Computed values

crystal	symmetry	measured	theory	heat of formation [eV/atom]
orthorhombic Ga₂Sn₂S₅	Pna2₁	-	LDA	-0.62
Bi2Mo2O9	P21/c	-	HSE06, corrected for spin-orbit coupling	-1.59
aragonite-type SrCO₃	-	formation enthalpy = -1218.4 kJ/mol (298 K)	r²SCAN+rVV10	-2.51
Mn4Nb2O9	P-3c1	-	B3LYP	-2.53
cubic perovskite BaIrO₃	-	-	optB86b-vdW	-1.70
cubic BaTiO3	Pm-3m	BaTiO3 (P4mm): formation enthalpy = -1660 kJ/mol (298 K, Barin's thermochemical tables)	HSE06	-3.22
orthorhombic Cs₂CdSn₃Se₈	P2₁2₁2₁	-	optB86b-vdW	-0.66
tetragonal BaWO₄	-	formation enthalpy = -407.7 kcal/mol (298 K)	r²SCANh	-2.86